SrPdIn3Ga (Cm, no. 8), -0.5% uniaxial strain along [010] by DFT-PBEsol → theoretical energy band gap 0.00 eV
CrCu4 (I4/m, no. 87), on the lattice of CrIr4 by PBEsol+DMFT → theoretical energy band gap 0.00 eV
CuMnO2 (P-1, no. 2) by PBEsol+DMFT → theoretical energy band gap 1.62 eV
SbTeSe4 (C2/m, no. 12) by optPBE-vdW → theoretical energy band gap 0.00 eV
cubic hafnia by DFT-PBEsol → theoretical energy band gap 3.69 eV [lab value: HfO2 (P21/c): band gap = 5.9 eV]
Fe2CoNi (P-6m2) by DFT (LDA) → theoretical energy band gap 0.00 eV
In7P3As3Sb (Imm2, no. 44), +3.38% shear strain between [100] and [001] by GW (G0W0@r2SCAN) → theoretical energy band gap 0.35 eV
C8H10N14O4 (P-1, no. 2), +1% biaxial strain in the (001) plane by PBEsol0 → theoretical energy band gap 3.86 eV
β-tetrathiafulvalene (C6H4S4) by HSE06+D3(BJ) (remark: doubtful: the cell isn't fully relaxed) → theoretical energy band gap 2.62 eV
C14H12O8S4 (P-1, no. 2), +3.6% uniaxial strain along [100] by GW (G0W0@r2SCAN) → theoretical energy band gap 3.03 eV
CaCu2In2S5 (P1, no. 1) by DFT-PBEsol → theoretical energy band gap 0.22 eV
Sc5Sb (Cmmm, no. 65), at 0.5 GPa by SCAN+rVV10 → theoretical energy band gap 0.00 eV
CuAg3Mo2Te8 (F222, no. 22), +2% biaxial strain in the (010) plane by DFT-HSE06 → theoretical energy band gap 0.60 eV
Co4Pt3Mn2 (C2/m, no. 12), -2.4% biaxial strain in the (001) plane by DFT-HSE06 → theoretical energy band gap 0.00 eV
Re2GaC (P63/mmc, no. 194) by r2SCAN-L → theoretical energy band gap 0.00 eV
Hf3Ge2 (P4/mbm, no. 127), -3.6% biaxial strain in the (001) plane by DFT-HSE06 → theoretical energy band gap 0.00 eV [lab value: unstrained Hf3Ge2 (P4/mbm): band gap = 0 eV (metallic, no gap)]